Calculated properties

rev-vdW-DF2 predicts that SnGeSb4Te8 (space group C2/m) has a volume of 32 Å³ per atom.

PBE+D3(BJ) gives BiSb3SeSTe4 (space group Cm) a mean distance from Se to its 6 nearest neighbours of 2.996 Å and a mean distance from S to its 6 nearest neighbours of 2.943 Å.

vdW-DF-cx gives ordered Mg0.4Cd0.4Hg0.2Te (space group #160) (remark: doubtful: it includes the strain energy of another functional's geometry) a formation energy of -0.5 eV per atom.

r²SCAN predicts that the neutral point defect As_Zn in ZnSnAs2 (space group #160) (28-atom cell) has a mean outward shift of the defect site's first shell of neighbours of 0.108 Å and a largest shift of a host atom of 0.239 Å.

vdW-DF-C09 predicts that the (100) surface plane of Cs2S3 (space group #36) (3.9 Å film) has an electron affinity of 2.1 eV.

r2SCAN+rVV10 gives the (001) surface plane of MoPt2-type VPt2 (8.4 Å film) a work function of 5.3 eV.

PBE gives the neutral point defect v_Ni in CoNiCu (space group #156) (27-atom cell, from the pure elements) a formation energy of 1.6 eV.

PET-OMAD-S (machine-learned potential) gives Ti2NbRu3 (space group #65) a shear modulus (Hill average) of 85.48 GPa, a Young's modulus (Hill average) of 226.8 GPa, a highest zone-centre vibration of the computed cell of 315.9 cm⁻¹, a Poisson's ratio (Hill average) of 0.327, a longitudinal speed of sound in a polycrystal of 5.971 km/s and a transverse speed of sound in a polycrystal of 3.028 km/s.

rev-vdW-DF2 predicts that a 2D sheet of BiBr3 (space group #12) (1 layer) has an ionization energy of 7.3 eV.

r²SCAN gives the (001) surface plane of HfVO4 (space group #14) (15.3 Å film) (remark: doubtful: it includes the strain energy of another functional's geometry) a surface energy of 1.0 J/m².

PBEsol predicts that a neutral Li interstitial in HfZrGe2O8 (space group I-4) (24-atom cell, from the pure elements) has a formation energy of 1.3 eV.

BLYP predicts that the (101) surface plane of PtSi4 (space group #125) (5.4 Å film) (remark: doubtful) has a density of states within about 0.2 eV of the Fermi level of 0.346 states/eV per atom.

PBEsol gives NiAg3In2 (space group #6) a density of states within about 0.4 eV of the Fermi level of 0.396 states/eV per atom.

Experiment gives WSi2 (I4/mmm) a volume of 13.48 Å³/atom (diffraction). PET-OMat-S (machine-learned potential) gives WSi2 (space group #69) a volume of 14 Å³ per atom.

PBEsol predicts that the (0001) surface plane of CoIr2 (space group #164) (19.1 Å film) (remark: doubtful) has a magnetic moment of 0.5 μB per atom.

Measurements on NaMgF3 (Pnma) find a volume of 11.29 Å³/atom (300 K, diffraction). r²SCAN gives neighborite (NaMgF3) a volume of 11 Å³ per atom.